Relaxed structures from a DFT study of C on Y's site in YF3 (Pnma)

They can include metastable forms and reference structures, such as a clean host or a free molecule. Learned potentials proposed many of the starting structures, and made any amorphous part.

A periodic cell (CF72Y23, charge -2, net moment 1 μB), relaxed in HSE06 with forces of up to 0.40 eV/Å left:
96
Lattice="6.3732 -6.8609 4.3766 -6.3732 -6.8609 -4.3766 6.3732 0 -8.7532" pbc="T T T"
F 2.242 -6.433 -11.371
Y 2.327 -8.507 -10.707
F 1.015 -7.297 -9.255
F 3.004 -5.124 -9.168
Y 5.504 -8.637 -8.97
Y 5.555 -1.619 -9.015
Y 0.82 -5.141 -8.479
F 3.29 -8.505 -8.357
F 5.04 -10.587 -8.198
F 5.296 -6.419 -8.191
F 5.281 -3.839 -8.225
F -1.047 -6.446 -8.129
F 8.459 -3.82 -7.154
F 2.173 -10.709 -7.115
F 2.134 -6.412 -7.088
F 8.464 -6.4 -7.112
F 2.135 -3.842 -7.111
Y 4.117 -12.011 -6.855
F 0.157 -8.603 -6.932
F 6.467 -8.487 -6.884
Y 4.006 -5.128 -6.851
F 6.479 -1.734 -6.915
Y 2.359 -8.588 -6.293
Y 2.364 -1.685 -6.295
Y 8.716 -8.459 -6.244
F 6.197 -5.123 -6.165
F -0.119 -5.155 -6.12
F -2.103 -7.328 -5.996
F 4.205 -7.274 -5.999
F 4.213 -2.998 -6.018
F 4.217 -0.455 -5.955
F 6.082 -11.983 -5.947
F 4.212 -9.819 -5.94
F 7.432 -9.849 -4.959
F 1.071 -9.87 -4.89
F 1.094 -7.326 -4.901
F 7.404 -7.263 -4.872
F 9.304 -5.15 -4.893
F 1.084 -2.977 -4.934
F 7.415 -2.977 -4.901
F 3.044 -5.148 -4.768
F 3.032 -11.997 -4.749
F -2.857 -5.158 -4.675
Y -0.813 -8.598 -4.642
Y 5.522 -8.567 -4.624
Y 5.525 -1.71 -4.626
Y 0.829 -12.012 -4.063
Y 0.868 -5.145 -4.094
Y 7.223 -5.11 -4.086
F -1.119 -10.696 -3.975
F -3.001 -8.594 -3.987
F 9.656 -8.566 -4.013
F 3.333 -1.722 -3.956
F 3.344 -8.567 -3.924
F -0.908 -6.513 -3.759
F 11.472 -6.527 -3.832
F 5.321 -6.4 -3.848
F 5.314 -3.856 -3.842
F -0.92 -3.821 -3.757
F 5.354 -10.682 -3.741
F 2.174 -13.294 -2.692
F 2.167 -10.715 -2.677
F 2.126 -6.428 -2.69
F 8.538 -6.41 -2.73
F 2.147 -3.872 -2.732
F 6.547 -8.541 -2.583
F 0.143 -1.667 -2.608
F 0.198 -8.748 -2.478
Y -2.361 -5.206 -2.527
Y 4.028 -12.014 -2.396
Y 4.03 -5.146 -2.442
F -0.259 -12.043 -2.153
Y 2.336 -1.698 -1.872
Y 2.377 -8.606 -1.842
F -0.177 -5.185 -1.757
F 6.25 -5.127 -1.825
F -2.185 -9.835 -1.706
F 4.246 -7.312 -1.726
F -2.288 -3.024 -1.707
F 4.227 -2.991 -1.685
F 4.274 -9.842 -1.601
F -2.063 -7.326 -1.64
F 0.999 -3.07 -0.595
F 1.022 -7.363 -0.498
F 7.443 -7.28 -0.527
F 1.079 -0.616 -0.486
F 2.99 -5.157 -0.416
Y 5.561 -8.559 -0.267
F 1.01 -11.524 -0.233
C 1.308 -10.275 -0.061
Y 0.785 -5.135 0.266
F 3.371 -8.464 0.382
F 5.248 -6.428 0.356
F 1.959 -10.371 1.296
Y 4.008 -5.109 1.866
F 4.235 -7.283 2.65

A periodic cell (CF72Y23, charge -3, net moment 2 μB), relaxed in HSE06 with forces of up to 0.39 eV/Å left:
96
Lattice="6.3732 -6.8609 4.3766 -6.3732 -6.8609 -4.3766 6.3732 0 -8.7532" pbc="T T T"
F 2.244 -6.498 -11.374
Y 2.35 -8.524 -10.692
F 1.016 -7.294 -9.254
F 3.078 -5.164 -9.054
Y 5.494 -8.622 -8.958
Y 5.562 -1.607 -8.999
Y 0.833 -5.131 -8.493
F 3.25 -8.507 -8.37
F 4.978 -10.57 -8.186
F 5.329 -6.425 -8.17
F 5.334 -3.849 -8.166
F -1.04 -6.446 -8.138
F 2.156 -10.717 -7.126
F 2.112 -6.418 -7.074
F 8.469 -6.438 -7.147
F 2.132 -3.854 -7.081
F 8.468 -3.842 -7.149
Y 4.107 -12.006 -6.852
F 0.147 -8.604 -6.95
Y 4.009 -5.136 -6.856
F 6.487 -1.727 -6.899
F 8.642 -10.666 -6.826
F 6.446 -8.532 -6.835
Y 2.346 -8.587 -6.298
Y 8.735 -8.6 -6.288
Y 2.357 -1.693 -6.301
F -0.123 -5.141 -6.133
F 6.197 -5.144 -6.138
F -2.113 -7.331 -6.02
F 4.198 -7.276 -6.019
F 4.212 -3.003 -6.011
F 4.215 -0.463 -5.963
F 6.066 -11.974 -5.937
F 4.185 -9.821 -5.93
F 1.056 -9.879 -4.928
F 1.079 -7.312 -4.929
F 7.423 -7.278 -4.887
F 9.298 -5.142 -4.896
F 1.082 -2.979 -4.936
F 7.409 -2.988 -4.907
F 3.017 -12.019 -4.785
F 7.392 -9.814 -4.824
F 3.043 -5.147 -4.766
Y -0.825 -8.587 -4.657
F -2.893 -5.152 -4.71
Y 5.524 -8.565 -4.633
Y 5.529 -1.71 -4.638
Y 0.82 -12.016 -4.067
Y 0.84 -5.145 -4.091
Y 7.221 -5.137 -4.102
F -1.117 -10.71 -3.977
F -3.008 -8.609 -4.001
F 9.669 -8.6 -3.983
F 3.324 -8.545 -3.958
F 3.334 -1.724 -3.966
F 5.314 -6.415 -3.851
F -0.943 -6.484 -3.803
F 11.472 -6.506 -3.827
F 5.317 -3.864 -3.846
F -0.94 -3.815 -3.793
F 5.325 -10.691 -3.749
F 2.184 -10.723 -2.752
F 2.177 -13.292 -2.714
F 0.195 -8.629 -2.656
F 2.122 -6.41 -2.717
F 8.537 -6.422 -2.743
F 2.14 -3.866 -2.74
F 0.195 -1.647 -2.66
F 6.517 -8.531 -2.559
Y -2.416 -5.154 -2.527
Y 4.019 -5.147 -2.458
Y 4.026 -12.009 -2.399
F -0.24 -12.047 -2.131
Y 2.326 -8.604 -1.896
Y 2.331 -1.694 -1.881
F -0.164 -5.169 -1.78
F 6.237 -5.146 -1.83
F -2.166 -9.84 -1.721
F 4.214 -7.301 -1.709
F 4.225 -2.999 -1.7
F 4.247 -9.827 -1.631
F -2.055 -7.32 -1.636
F -2.014 -2.929 -1.624
F 1.009 -7.324 -0.551
F 1.014 -3.058 -0.591
F 7.441 -7.273 -0.544
F 1.077 -0.593 -0.511
C 1.086 -10.056 -0.354
F 2.999 -5.148 -0.432
Y 5.548 -8.565 -0.283
F 1.024 -11.333 -0.124
Y 0.803 -5.146 0.249
F 3.4 -8.533 0.417
F 5.246 -6.439 0.374
Y 4.013 -5.139 1.88
F 4.211 -7.275 2.673

A periodic cell (CF72Y23, charge -4, net moment 1 μB), relaxed in HSE06 with forces of up to 0.29 eV/Å left:
96
Lattice="6.3732 -6.8609 4.3766 -6.3732 -6.8609 -4.3766 6.3732 0 -8.7532" pbc="T T T"
F 2.281 -6.577 -11.425
Y 2.37 -8.564 -10.681
F 1.029 -7.29 -9.291
Y 5.482 -1.615 -9.051
Y 5.577 -8.647 -8.984
F 3.15 -5.267 -9
Y 0.883 -5.104 -8.59
F 3.237 -8.522 -8.382
F 5.007 -10.576 -8.193
F 5.35 -6.428 -8.159
F 5.308 -3.848 -8.195
F -0.992 -6.433 -8.132
F 8.424 -6.437 -7.181
F 2.138 -10.724 -7.135
F 2.06 -6.412 -7.082
F 2.131 -3.857 -7.116
F 8.478 -3.853 -7.148
F 0.144 -8.609 -6.958
Y 4.088 -11.997 -6.883
Y 4 -5.145 -6.863
F 6.477 -1.743 -6.911
F 6.247 -8.459 -6.752
F 8.535 -10.936 -6.555
Y 8.527 -8.764 -6.629
Y 2.34 -8.585 -6.315
Y 2.385 -1.692 -6.309
F -0.14 -5.122 -6.102
F 6.185 -5.114 -6.146
F 6.028 -11.985 -5.959
F -2.109 -7.325 -6.017
F 4.129 -7.244 -5.994
F 4.215 -3.019 -5.979
F 4.158 -9.832 -5.93
F 4.221 -0.44 -5.94
F 1.056 -9.886 -4.932
F 1.075 -7.318 -4.935
F 7.401 -7.262 -4.904
F 9.301 -5.126 -4.89
F 1.119 -2.982 -4.948
F 7.409 -2.995 -4.911
F 3.021 -12.006 -4.766
F 7.358 -9.76 -4.827
F 3.033 -5.121 -4.775
Y -0.823 -8.597 -4.664
F -2.862 -5.15 -4.702
Y 5.541 -1.702 -4.653
Y 5.496 -8.543 -4.613
Y 7.218 -5.162 -4.119
Y 0.842 -5.138 -4.099
Y 0.826 -12.004 -4.037
F -1.111 -10.722 -3.972
F -3.011 -8.632 -4.016
F 3.305 -8.563 -3.976
F 9.761 -8.635 -3.856
F 5.296 -6.393 -3.867
F 3.357 -1.712 -3.946
F 5.347 -10.695 -3.757
F -0.93 -6.497 -3.802
F 11.453 -6.503 -3.848
F 5.331 -3.858 -3.834
F -0.923 -3.805 -3.809
F 2.185 -13.286 -2.698
F 2.167 -10.723 -2.704
F 0.185 -8.641 -2.677
F 2.137 -6.386 -2.742
F 8.541 -6.423 -2.75
F 2.141 -3.849 -2.735
F 0.195 -1.656 -2.678
F 6.532 -8.512 -2.548
Y -2.404 -5.195 -2.522
Y 4.023 -5.133 -2.456
Y 4.046 -11.995 -2.401
F -0.242 -12.039 -2.09
Y 2.306 -8.589 -1.88
Y 2.322 -1.683 -1.865
F 6.243 -5.155 -1.827
F -0.172 -5.143 -1.798
F -2.152 -9.869 -1.727
F 4.263 -9.815 -1.655
F 4.249 -7.271 -1.741
F -2.113 -2.965 -1.698
F 4.228 -2.995 -1.698
F -2.028 -7.341 -1.644
F 1.007 -7.214 -0.608
F 0.998 -3.052 -0.596
F 7.481 -7.258 -0.537
F 1.028 -0.598 -0.534
F 3.011 -5.141 -0.433
Y 5.597 -8.555 -0.329
F 1.154 -11.093 -0.048
C 1.282 -9.733 -0.048
Y 0.791 -5.122 0.247
F 3.541 -8.436 0.38
F 5.291 -6.429 0.378
Y 4.01 -5.193 1.89
F 4.142 -7.302 2.659

A periodic cell (CF72Y23, charge -5), relaxed in HSE06 with forces of up to 0.13 eV/Å left:
96
Lattice="6.3732 -6.8609 4.3766 -6.3732 -6.8609 -4.3766 6.3732 0 -8.7532" pbc="T T T"
F 2.204 -6.57 -11.414
Y 2.378 -8.589 -10.684
F 1.015 -7.337 -9.265
F 2.94 -5.131 -9.147
Y 5.606 -8.74 -8.959
Y 5.563 -1.709 -8.996
F 5.083 -6.231 -8.505
Y 0.813 -5.172 -8.469
F 3.267 -8.588 -8.399
F 5.068 -10.768 -8.286
F -1.049 -6.509 -8.13
F 5.359 -3.837 -8.14
F 2.138 -10.774 -7.14
F 2.108 -6.464 -7.127
F 8.491 -3.924 -7.133
F 8.623 -10.729 -7.043
F 0.149 -8.637 -6.965
F 6.543 -7.032 -6.955
F 2.149 -3.931 -7.012
Y 4.125 -12.055 -6.869
C 6.477 -8.651 -6.888
Y 4.016 -5.171 -6.883
F 6.506 -1.783 -6.885
Y 8.69 -8.676 -6.329
Y 2.374 -8.627 -6.318
Y 2.36 -1.739 -6.3
F -0.138 -5.176 -6.142
F -2.124 -7.378 -6.031
F 4.126 -7.263 -6.024
F 6.125 -4.945 -6.04
F 4.205 -3.034 -5.979
F 6.068 -12.025 -5.935
F 4.103 -9.954 -5.926
F 4.229 -0.504 -5.944
F 1.044 -9.938 -4.979
F 1.057 -7.325 -4.993
F 9.321 -5.213 -4.852
F 1.075 -3.03 -4.92
F 7.445 -3.017 -4.879
F 3.024 -12.106 -4.776
Y 5.591 -8.627 -4.757
F 3.046 -5.166 -4.768
F 7.499 -9.927 -4.717
Y -0.824 -8.629 -4.689
F 7.559 -7.306 -4.74
F -2.994 -5.205 -4.748
Y 5.551 -1.759 -4.659
Y 0.845 -12.061 -4.073
Y 0.822 -5.181 -4.076
Y 7.226 -5.192 -4.087
F -1.089 -10.764 -3.951
F -3.016 -8.676 -4.028
F 3.265 -8.585 -4.022
F 3.344 -1.764 -3.952
F 9.747 -8.672 -3.899
F -0.98 -6.506 -3.861
F 5.334 -6.448 -3.883
F -0.994 -3.868 -3.852
F 5.316 -10.756 -3.771
F 11.505 -6.596 -3.791
F 5.338 -3.874 -3.798
F 2.212 -10.768 -2.804
F 0.258 -8.622 -2.797
F 2.159 -6.468 -2.797
F 2.159 -3.888 -2.777
F 2.177 -13.353 -2.713
F 8.563 -6.443 -2.666
F 0.208 -1.746 -2.689
F 6.548 -8.583 -2.515
Y -2.459 -5.212 -2.54
Y 4.015 -5.194 -2.495
Y 4.011 -12.054 -2.415
F -0.109 -12.077 -2.08
Y 2.345 -8.641 -1.936
F -0.085 -5.181 -1.883
Y 2.326 -1.763 -1.873
F 6.233 -5.215 -1.823
F -2.158 -9.919 -1.737
F 4.257 -9.877 -1.678
F -2.076 -7.414 -1.743
F 4.238 -7.327 -1.723
F 4.239 -3.05 -1.697
F -2.01 -3.069 -1.617
F 1.053 -9.83 -0.736
F 1.031 -7.274 -0.665
F 2.96 -5.153 -0.555
F 1.029 -3.133 -0.584
F 7.445 -7.322 -0.519
F 1.06 -0.651 -0.535
Y 5.539 -8.614 -0.308
F 3.388 -8.62 0.333
Y 0.807 -5.277 0.292
F 5.272 -6.478 0.406
F 2.407 -6.441 1.507
Y 4.123 -5.186 1.983
F 4.335 -7.348 2.7

A periodic cell (CF72Y23, charge +1), relaxed in DD-RSH-CAM with forces of up to 0.23 eV/Å left:
96
Lattice="6.3732 -6.8609 4.3766 -6.3732 -6.8609 -4.3766 6.3732 0 -8.7532" pbc="T T T"
Y 2.327 -8.526 -10.739
F 1.028 -7.276 -9.341
F 3.015 -5.209 -9.088
Y 5.573 -1.657 -8.988
Y 5.432 -8.587 -8.912
Y 0.812 -5.16 -8.482
F 3.283 -8.511 -8.382
F 5.319 -6.388 -8.268
F 5.267 -3.885 -8.344
F 5.219 -10.609 -8.235
F -1.044 -6.474 -8.155
F 7.724 -11.152 -7.499
F 2.165 -10.735 -7.138
F 2.104 -6.412 -7.071
F 8.498 -6.397 -7.135
F 2.107 -3.857 -7.123
F 8.479 -3.855 -7.135
F 0.13 -8.562 -6.973
F 6.587 -8.547 -6.989
F 6.501 -1.761 -6.953
Y 4.123 -12.021 -6.937
Y 3.996 -5.12 -6.841
Y 2.322 -8.571 -6.357
Y 2.314 -1.709 -6.347
Y 8.73 -8.425 -6.195
F -0.226 -5.152 -6.157
F 6.2 -5.114 -6.228
F 4.235 -7.282 -6.082
F 4.195 -2.994 -6.065
F 4.203 -9.796 -6.03
F 4.161 -0.47 -5.998
F 5.994 -12.033 -5.903
F -2.247 -7.203 -5.937
F 7.441 -9.888 -5.05
F 1.051 -9.847 -4.974
F 1.045 -7.31 -4.897
F 7.368 -7.246 -4.924
F 9.332 -5.169 -4.889
F 0.961 -2.992 -4.938
F 7.413 -2.969 -4.93
F 3.119 -11.997 -4.783
F 3.011 -5.135 -4.81
Y 5.536 -8.575 -4.685
Y 5.518 -1.708 -4.686
Y -0.827 -8.578 -4.622
Y 0.938 -12.017 -4.324
Y 0.835 -5.134 -4.167
Y 7.208 -5.099 -4.139
F 9.658 -8.568 -4.049
F 3.379 -8.532 -3.995
F -2.947 -8.673 -3.944
F 11.511 -6.547 -3.858
F 5.302 -6.401 -3.855
F 5.316 -3.85 -3.871
F 3.344 -1.714 -3.944
F 5.346 -10.679 -3.795
F -1.018 -6.451 -3.791
F -1.091 -3.946 -3.772
F -0.867 -10.785 -3.674
F 2.085 -13.235 -2.762
F 2.116 -10.726 -2.761
F 2.194 -6.395 -2.755
F 2.172 -3.867 -2.777
F 6.547 -8.573 -2.685
F -3.879 -6.43 -2.715
F 8.5 -6.387 -2.735
Y 4.025 -12.015 -2.635
F 0.245 -8.67 -2.573
F 0.091 -1.795 -2.573
Y 4.036 -5.103 -2.495
Y -2.138 -5.286 -2.184
Y 2.403 -8.479 -2.059
Y 2.332 -1.74 -1.917
F 0 -5.233 -1.793
F 6.202 -5.12 -1.843
F -2.479 -3.135 -1.752
F -2.185 -9.889 -1.659
F 4.168 -9.866 -1.616
F -2.001 -7.414 -1.617
F 4.249 -7.272 -1.567
F 4.258 -2.998 -1.61
F 0.653 -12.02 -0.565
F 7.364 -7.333 -0.589
F 1.035 -3.111 -0.582
F 1.254 -10.009 -0.488
F 1.038 -7.437 -0.541
F 1.105 -0.685 -0.508
F 3.092 -5.146 -0.362
F 2.696 -11.573 -0.294
Y 5.489 -8.607 -0.185
C 1.467 -11.239 -0.011
Y 0.832 -5.138 0.276
F 3.291 -8.632 0.463
F 5.486 -6.356 0.709
Y 3.935 -5.1 1.848
F 4.248 -7.291 2.659

A periodic cell (CF72Y23, net moment 1 μB), relaxed in DD-RSH-CAM with forces of up to 0.17 eV/Å left:
96
Lattice="6.3732 -6.8609 4.3766 -6.3732 -6.8609 -4.3766 6.3732 0 -8.7532" pbc="T T T"
F 2.389 -6.455 -11.418
Y 2.34 -8.515 -10.708
F 1.037 -7.28 -9.293
F 3.076 -5.149 -9.026
Y 5.569 -1.646 -8.953
Y 5.424 -8.579 -8.908
Y 0.841 -5.142 -8.505
F 3.275 -8.521 -8.354
F 5.179 -10.609 -8.236
F -1.032 -6.455 -8.172
F 5.35 -6.418 -8.187
F 5.341 -3.891 -8.177
F 8.482 -6.436 -7.156
F 2.159 -10.736 -7.117
F 2.109 -6.412 -7.061
F 2.119 -3.871 -7.082
F 8.472 -3.871 -7.141
F 8.766 -10.654 -7.038
F 0.127 -8.555 -6.962
F 6.553 -8.594 -6.952
Y 4.138 -12.007 -6.919
F 6.512 -1.732 -6.912
Y 4.014 -5.132 -6.802
Y 2.328 -1.714 -6.353
Y 2.314 -8.567 -6.33
Y 8.78 -8.605 -6.264
F 6.204 -5.149 -6.15
F -0.229 -5.155 -6.139
F 4.192 -9.794 -6.008
F 4.214 -7.287 -6.046
F 4.191 -2.999 -6.017
F 4.178 -0.474 -5.988
F 6.045 -11.988 -5.935
F -2.242 -7.208 -5.948
F 1.025 -9.841 -4.97
F 7.426 -9.856 -4.913
F 1.015 -7.302 -4.878
F 7.42 -7.296 -4.933
F 9.335 -5.142 -4.888
F 0.999 -3.013 -4.941
F 7.417 -2.977 -4.917
F 3.119 -11.981 -4.794
F 3.011 -5.16 -4.756
Y 5.559 -8.569 -4.69
Y 5.53 -1.713 -4.666
Y -0.855 -8.565 -4.598
Y 0.923 -12.013 -4.325
Y 0.792 -5.139 -4.115
Y 7.23 -5.133 -4.142
F 9.671 -8.589 -4.003
F 3.372 -8.533 -3.963
F -2.979 -8.648 -3.946
F 5.33 -6.414 -3.858
F 5.328 -3.861 -3.852
F 3.367 -1.724 -3.927
F 5.342 -10.687 -3.792
F 11.528 -6.51 -3.848
F -1.078 -6.426 -3.789
F -1.105 -3.91 -3.816
F -0.906 -10.788 -3.699
F 2.124 -13.251 -2.835
F 2.118 -10.708 -2.795
F 2.159 -3.882 -2.75
F 2.151 -6.412 -2.708
F 8.527 -6.394 -2.744
F 0.209 -1.75 -2.696
Y 4.032 -12.019 -2.63
F 0.234 -8.679 -2.569
F 6.507 -8.581 -2.619
Y 4.023 -5.121 -2.505
Y -2.31 -5.141 -2.257
Y 2.403 -8.507 -2.003
Y 2.323 -1.733 -1.924
F -0.094 -5.2 -1.779
F 6.197 -5.135 -1.841
F -2.188 -9.867 -1.672
F 4.138 -9.926 -1.604
F -2.037 -7.343 -1.575
F 4.264 -7.28 -1.631
F 4.253 -3.003 -1.602
F -2.003 -2.934 -1.576
F 0.285 -11.934 -1.316
F 7.395 -7.312 -0.621
F 1.024 -3.079 -0.578
F 1.065 -0.618 -0.573
F 2.274 -11.965 -0.532
F 1.118 -10.183 -0.453
F 1.022 -7.493 -0.525
C 1.083 -11.506 -0.403
F 3.078 -5.163 -0.38
Y 5.528 -8.602 -0.245
Y 0.82 -5.147 0.262
F 3.351 -8.547 0.374
F 5.474 -6.365 0.663
Y 3.913 -5.14 1.849
F 4.222 -7.257 2.671

A periodic cell (CF72Y23, charge -1), relaxed in DD-RSH-CAM with forces of up to 0.30 eV/Å left:
96
Lattice="6.3732 -6.8609 4.3766 -6.3732 -6.8609 -4.3766 6.3732 0 -8.7532" pbc="T T T"
F 2.302 -6.437 -11.387
Y 2.307 -8.512 -10.734
F 1.005 -7.29 -9.275
F 3.003 -5.14 -9.174
Y 5.46 -8.586 -8.994
Y 5.55 -1.616 -8.996
Y 0.828 -5.142 -8.476
F 3.319 -8.498 -8.341
F 5.282 -3.834 -8.254
F 5.186 -10.571 -8.158
F 5.331 -6.406 -8.203
F -1.033 -6.431 -8.109
F 8.088 -10.594 -7.425
F 8.487 -3.824 -7.167
F 2.193 -10.701 -7.133
F 2.152 -6.401 -7.093
F 8.505 -6.387 -7.147
F 2.148 -3.841 -7.132
F 6.545 -8.508 -6.978
F 0.163 -8.591 -6.931
F 6.481 -1.725 -6.935
Y 4.103 -11.998 -6.839
Y 4.022 -5.112 -6.848
Y 2.36 -8.574 -6.305
Y 2.356 -1.673 -6.309
Y 8.71 -8.421 -6.24
F 6.2 -5.102 -6.177
F -0.125 -5.141 -6.118
F -2.135 -7.293 -5.967
F 4.228 -7.275 -6.011
F 4.207 -2.969 -6.027
F 6.057 -11.982 -5.929
F 4.213 -9.803 -5.947
F 4.19 -0.431 -5.939
F 7.421 -9.831 -4.997
F 1.071 -2.95 -4.957
F 1.08 -9.853 -4.879
F 1.099 -7.322 -4.907
F 7.379 -7.243 -4.915
F 9.311 -5.133 -4.907
F 7.406 -2.958 -4.918
F 3.05 -5.132 -4.801
F 3.02 -11.959 -4.737
Y -0.817 -8.589 -4.658
Y 5.53 -8.561 -4.619
F -2.902 -5.031 -4.643
Y 5.515 -1.692 -4.622
Y 0.836 -11.994 -4.062
Y 0.9 -5.127 -4.132
Y 7.227 -5.09 -4.106
F -1.118 -10.689 -3.981
F -2.981 -8.595 -3.97
F 9.659 -8.567 -4.038
F 3.372 -8.539 -3.937
F 3.342 -1.704 -3.945
F -0.893 -6.49 -3.779
F 11.442 -6.525 -3.818
F 5.337 -6.385 -3.826
F 5.333 -3.844 -3.838
F 5.372 -10.681 -3.74
F -0.876 -3.831 -3.74
F 8.544 -6.391 -2.753
F 2.169 -3.867 -2.758
F 2.179 -13.257 -2.689
F 2.166 -6.412 -2.724
F 2.176 -10.686 -2.597
F 6.568 -8.524 -2.618
F 0.14 -1.677 -2.611
F 0.214 -8.742 -2.48
Y -2.281 -5.24 -2.498
Y 4.045 -11.994 -2.383
Y 4.057 -5.11 -2.431
F -0.23 -11.941 -2.129
Y 2.406 -8.532 -1.946
Y 2.33 -1.694 -1.894
F 6.247 -5.106 -1.804
F -2.409 -3.069 -1.78
F -2.204 -9.832 -1.666
F 4.24 -7.283 -1.668
F -0.143 -5.217 -1.745
F 4.219 -2.96 -1.687
F 4.283 -9.794 -1.625
F -2.051 -7.338 -1.641
F 0.991 -3.076 -0.608
F 1.029 -7.435 -0.521
F 7.419 -7.274 -0.536
F 1.065 -0.642 -0.493
F 2.988 -5.146 -0.432
Y 5.552 -8.563 -0.245
F 0.929 -11.868 -0.028
C 1.122 -10.684 0.151
Y 0.811 -5.117 0.262
F 3.248 -8.61 0.355
F 5.264 -6.433 0.423
Y 4.029 -5.091 1.869
F 4.237 -7.308 2.642

A periodic cell (CF72Y23, charge -2, net moment 1 μB), relaxed in DD-RSH-CAM with forces of up to 0.21 eV/Å left:
96
Lattice="6.3732 -6.8609 4.3766 -6.3732 -6.8609 -4.3766 6.3732 0 -8.7532" pbc="T T T"
F 2.282 -6.449 -11.374
Y 2.325 -8.516 -10.709
F 0.998 -7.298 -9.269
F 2.99 -5.121 -9.185
Y 5.491 -8.635 -8.959
Y 5.545 -1.624 -9.002
Y 0.823 -5.143 -8.481
F 3.293 -8.5 -8.345
F 5.019 -10.574 -8.167
F 5.309 -6.412 -8.176
F 5.289 -3.847 -8.213
F -1.036 -6.442 -8.109
F 8.474 -3.83 -7.17
F 2.179 -10.715 -7.134
F 2.146 -6.405 -7.103
F 8.478 -6.397 -7.13
F 2.148 -3.852 -7.124
F 0.163 -8.604 -6.945
F 6.468 -8.485 -6.888
F 6.486 -1.738 -6.928
Y 4.105 -12.011 -6.843
Y 4.014 -5.13 -6.835
Y 2.35 -8.589 -6.304
Y 2.356 -1.688 -6.308
Y 8.711 -8.451 -6.246
F -0.122 -5.156 -6.109
F 6.185 -5.121 -6.149
F -2.116 -7.334 -5.979
F 4.19 -7.28 -5.99
F 4.201 -2.991 -6.011
F 6.042 -11.985 -5.912
F 4.186 -9.814 -5.917
F 4.191 -0.463 -5.932
F 7.416 -9.845 -4.97
F 1.08 -2.971 -4.952
F 1.059 -9.866 -4.904
F 1.086 -7.33 -4.92
F 7.389 -7.264 -4.887
F 9.278 -5.148 -4.925
F 7.398 -2.972 -4.914
F 3.013 -12.001 -4.776
F 3.036 -5.146 -4.786
F -2.831 -5.146 -4.665
Y -0.82 -8.598 -4.633
Y 5.515 -8.569 -4.62
Y 5.516 -1.709 -4.62
Y 0.836 -12.011 -4.067
Y 0.879 -5.145 -4.107
Y 7.222 -5.109 -4.098
F -1.113 -10.696 -3.972
F -2.992 -8.598 -3.97
F 9.654 -8.58 -4.013
F 3.362 -8.558 -3.904
F 3.348 -1.728 -3.933
F 11.434 -6.552 -3.803
F 5.331 -6.397 -3.835
F 5.322 -3.86 -3.829
F 5.365 -10.69 -3.724
F -0.887 -6.509 -3.746
F -0.891 -3.828 -3.743
F 8.545 -6.409 -2.753
F 2.196 -13.288 -2.706
F 2.196 -10.72 -2.694
F 2.142 -6.418 -2.706
F 2.161 -3.88 -2.746
F 6.558 -8.54 -2.601
F 0.162 -1.671 -2.632
F 0.215 -8.744 -2.497
Y -2.336 -5.211 -2.521
Y 4.039 -12.014 -2.38
Y 4.04 -5.145 -2.428
F -0.251 -12.026 -2.165
Y 2.381 -8.597 -1.857
Y 2.332 -1.703 -1.881
F 6.245 -5.128 -1.816
F -2.198 -9.839 -1.692
F 4.239 -7.306 -1.706
F -0.186 -5.191 -1.74
F -2.299 -3.018 -1.705
F 4.213 -2.991 -1.67
F 4.268 -9.832 -1.587
F -2.054 -7.339 -1.621
F 0.983 -3.083 -0.61
F 1.008 -7.361 -0.51
F 7.435 -7.284 -0.544
F 1.058 -0.646 -0.503
F 2.986 -5.158 -0.42
Y 5.558 -8.56 -0.261
F 1.015 -11.488 -0.234
C 1.314 -10.261 -0.063
Y 0.793 -5.135 0.26
F 3.381 -8.456 0.392
F 5.265 -6.43 0.37
F 1.963 -10.336 1.258
Y 4.019 -5.11 1.865
F 4.226 -7.287 2.664
